Simulation summary

| formula | symmetry | functional | calculated direct band gap [eV] | expt. |
|---|---|---|---|---|
| orthorhombic MgZnO2 | Pmc21, no. 26 | GW (G0W0@r²SCAN) | 4.356 | MgZnO2 (alloy, P63mc): band gap 4.5 eV (film) |